Within GGA-PBEsol, barium strontium titanium oxide (Ba$_2$SrTi$_3$O$_9$) [P$\bar{3}$m1] is found to have an elastic modulus C$_{33}$ of 343.4 GPa, an elastic modulus C$_{44}$ of 111.7 GPa, an isotropic Poisson ratio (VRH) of 0.237, an aggregate compressional wave velocity V$_P$ of 7.580 km s⁻¹, a v$_t$ (polycrystal) of 4.450 km s⁻¹ and a θ$_D$ from elastic constants of 636.6 K.

Within LDA, WTaCN [Pmn2$_1$] is found to have a calculated band-gap energy of 0.0 eV.

ordered In$_{0.25}$Ga$_{0.75}$Se$_{0.5}$S$_{0.5}$ [P3m1] was studied in PBE+D3(BJ), where its enthalpy of formation equals -0.6 eV per atom.

Within r²SCAN+rVV10, ordered Sn$_{0.5}$Ge$_{0.5}$Te$_2$ [P$\bar{3}$m1] is found to have a mean atomic volume of 29 Å³ per atom.

Within r²SCAN, Pb3Cd3S2Se4 [P4mm] is found to have an enthalpy of formation of -0.6 eV per atom.

Within GGA-PBEsol, aluminum gallium oxide (AlGaO$_3$) [R3c] (+2% (11$\bar{2}$0) biaxial strain) is found to have a strain-induced change in total energy of 8.991 meV atom⁻¹ and a ⟨σ$_∥$⟩ (tension positive) of 7.973 GPa.

Within GGA-PBEsol, HfTi3N4 [C2/m] (+2.4% biaxial strain in the (100) plane, other dimensions held) is found to have a mean NN distance of 2.125 Å, a smallest first-neighbour distance of hafnium of 2.183 Å and a longest Hf–neighbour distance in the first coordination sphere of 2.306 Å.

SnSi5C6 [P3m1] (at 6 GPa) was studied in GGA-PBEsol, where its electron band mass equals 0.41 m_e.

La4O4SSe [P2/m] (+1.2% biaxial strain in the (001) plane) was studied in GGA-PBE, where its electron band mass equals 1.00 m_e.

In the lab, GeO2 (rutile, P42/mnm) shows a band gap of 4.68 eV (10 K, optical absorption). germanium dioxide [Fddd] was studied in GGA-PBEsol, where its calculated band-gap energy equals 3.3 eV.

GaBNSb [P$\bar{6}$m2] (cell parameters taken from AlBNSb) was studied in PBE+D3(BJ), where its softest optical mode frequency at q = 0 (negative if unstable) equals -255.7 cm-1.

Within HSE06@PBE, SnGaAlCd$_3$O$_8$ [Cm] ((010) in-plane biaxial strain of +2%, no out-of-plane cell relaxation) is found to have a calculated band-gap energy of 1.9 eV.

Within PBE+U, Ca3HoMn4O12 [Pm] is found to have a lattice parameter along the a axis of 5.327 Å, a unit-cell edge length b of 7.563 Å, a c of 5.461 Å and an interaxial angle β in the conventional cell of 90.30 deg.

GaAlSb2 [R3m] was studied in PBE+D3(BJ), where its mean atomic volume equals 29 Å³ per atom.

Experimentally, unstrained CdGa2S4 (I-4) has a band gap of 3.4 eV (indirect, optical absorption). Within GGA-PBEsol, defect chalcopyrite CdGa2S4 [I-4] (-1.5% uniaxial strain along [100]) is found to have a calculated band-gap energy of 2.1 eV.

indium copper oxide (InCuO) [Cmme] was studied in GGA-PBEsol, where its lattice parameter along the a axis equals 5.944 Å, its unit-cell edge length b equals 8.502 Å, its c equals 4.043 Å, its mass per unit volume equals 6.318 g/cm³, its mean NN distance equals 1.992 Å and its smallest first-neighbour distance of indium equals 2.338 Å.

Within EAM (force field), TaW$_2$Mo intermetallic [P2/m] ((001) in-plane biaxial strain of +2.25%, no out-of-plane cell relaxation) is found to have a strain-induced change in total energy of 29.84 meV atom⁻¹ and a ⟨σ$_∥$⟩ (tension positive) of 12.41 GPa.

Within r²SCAN, cubic LaAlO3 [Pm-3m] (-1% biaxial strain in the (111) plane) is found to have a strain-induced change in total energy of 3.417 meV atom⁻¹ and a ⟨σ$_∥$⟩ (tension positive) of -5.130 GPa.

scandium aluminum indium nitride (Sc$_2$AlIn$_3$N$_6$) [P1] (-1.5% (010) biaxial strain) was studied in GGA-PBE, where its mean atomic volume equals 14 Å³ per atom.

Within HSE06@PBE, an isolated sheet of ordered W$_{0.5}$Mo$_{0.5}$Te$_2$ (uniaxial strain of +1.5% in the sheet plane, transverse to the shortest primitive vector) is found to have an IP of 4.9 eV.

Pb$_4$AgSe$_4$S$_4$ [R3m] was studied in PET-OMAD-S (machine-learned potential), where its Hill shear modulus equals 8.03 GPa, its Hill-averaged Young's modulus equals 22.30 GPa, its elastic modulus C$_{11}$ equals 49.20 GPa, its elastic modulus C$_{12}$ equals 27.84 GPa, its elastic modulus C$_{13}$ equals 23.78 GPa and its elastic modulus C$_{33}$ equals 49.29 GPa.

In the lab, unstrained GaN (hexagonal, P63mc) shows a band gap of 3.45 eV. wurtzite gallium nitride [P6$_3$mc] ((0001) in-plane biaxial strain of +1.5%, no out-of-plane cell relaxation) was studied in GGA-PBE, where its calculated E$_g$ (direct) equals 1.512 eV.

Within GGA-PBEsol, ordered Sn$_{0.5}$Ge$_{0.5}$S$_{0.5}$Te$_{0.5}$ [R3m] (-1.2% (0001) biaxial strain) is found to have a mean atomic volume of 25 Å³ per atom.

Within GGA-PBE, ordered Sr$_{0.5}$Ca$_{0.5}$RuO$_3$ [I$\bar{4}$2m] is found to have a density of states within about 0.2 eV of the Fermi energy of 0.461 states/eV per atom and a spin polarisation in the vicinity of the Fermi level of -45.58 %.